DFT results

cobalt dioxide (space group #205) | r2SCAN meta-GGA | shear modulus: 183 GPa | Young's modulus: 456 GPa
LaRh₃Ge₂ (space group #191) | r2SCAN meta-GGA | volume: 17.5 Å³/atom
NaNO3 (space group C2221) | r2SCAN meta-GGA | volume: 13.0 Å³/atom [measured: NaNO3 (R-3c): volume 12.69 Å³/atom (diffraction)]
Pr₂Zn₆Ge₃ (space group #189) | DFT (PBE) | formation energy: -0.42 eV/atom
BeHF₃ (space group #62) | DFT (PBE) | formation energy: -2.52 eV/atom
dicobalt nitride (space group #58) | r2SCAN+rVV10 | calculated band gap: 0.00 eV
AgIr(SO₄)₂ (space group #12) | r2SCAN meta-GGA | magnetic moment: 0.00 μB/atom
WMn₄SiB₂ (space group #140) | r2SCAN meta-GGA | density: 8.35 g/cm³ | energy above competing phases: 121 meV/atom | cohesive energy: 5.00 eV/atom | states at Fermi level: 0.43 per eV per atom
AgNiF₃ (space group #148), start: HSE06 | G0W0 from HSE06 | band gap by G0W0 from HSE06: 5.31 eV | least direct gap within one spin by G0W0 from HSE06: 5.32 eV | splitting of the conduction edge between the spins by G0W0 from HSE06: 0.08 eV | splitting of the valence edge between the spins by G0W0 from HSE06: 0.00 eV
Rb₂MnS₂ (space group #72) | r2SCAN meta-GGA | volume: 29.4 Å³/atom [measured: volume 29.44 Å³/atom (diffraction)]
KMgNiF₇ (space group #74) | r2SCAN meta-GGA | mass that the first step gives off as F2: 3.7 %
ZrRh₂Be (space group #225) | r2SCAN meta-GGA | formation energy: -0.75 eV/atom
KCeTiO₄ (space group #129) | r2SCAN+U (remark: the magnetic order is undecided) | magnetic moment: 0.14 μB/atom
NaYNi₄B₄ (space group #5) | r2SCAN meta-GGA | volume: 11.7 Å³/atom
zircon lutetium orthovanadate | r2SCAN meta-GGA | shear modulus: 58 GPa | Young's modulus: 154 GPa
B3 beryllium telluride | r2SCAN meta-GGA | density: 4.99 g/cm³ | energy above competing phases: -465 meV/atom [measured: density 5.09 g/cm³]
LiLa(CO₃)₂ (space group #15) | HSE06 hybrid DFT | calculated band gap: 6.95 eV
HoScO₂Br₂ (space group #13) | r2SCAN+rVV10 | formation energy: -3.17 eV/atom
CsKSnI6 (space group Cm) | r2SCAN+rVV10 | formation energy: -1.02 eV/atom
Ti₂NiP₂ (space group #11) | DFT (PBEsol) | formation energy: -1.12 eV/atom
SrMgCoIn4 (space group P4/mmm) | r2SCAN meta-GGA | magnetic moment: 0.00 μB/atom
CsSrI3 (space group Cmcm) | HSE06 hybrid DFT | calculated least direct gap: 4.90 eV
Li2Mn2OSe2 (space group I4/mmm) | a study of an altermagnet's splitting in HSE06 (with r2SCAN's k-mesh correction) | mean altermagnetic splitting in HSE06: 0.463 eV
BC₃ (space group #194) | r2SCAN+rVV10 | volume: 10.1 Å³/atom
Tc₃S₂Br₅ (space group #146) | r2SCAN+rVV10 | volume: 28.8 Å³/atom
Y2HgTe4 (space group Pm) | HSE06 hybrid DFT | calculated least direct gap: 1.37 eV
alpha2-Au₃Zn | DFT (PBE) | formation energy: -0.15 eV/atom
Ba₂Pd₄Ag₃In₃ (space group #25) | r2SCAN meta-GGA | density: 8.37 g/cm³ | cohesive energy: 3.50 eV/atom | states at Fermi level: 0.56 per eV per atom
BiGaTeO₆ (space group #149) | HSE06 hybrid DFT | volume: 12.8 Å³/atom
delafossite AgTaN₂ (space group #166) | HSEsol | volume: 13.1 Å³/atom
MnNi₃H (space group #221) | DFT (PBE) | formation energy: -0.08 eV/atom
PtS (space group P42/mmc) | r2SCAN meta-GGA | density: 10.10 g/cm³ | cohesive energy: 4.86 eV/atom [measured: density 10.25 g/cm³, cohesive energy 921 kJ/mol, or 4.77 eV per atom (heats of formation)]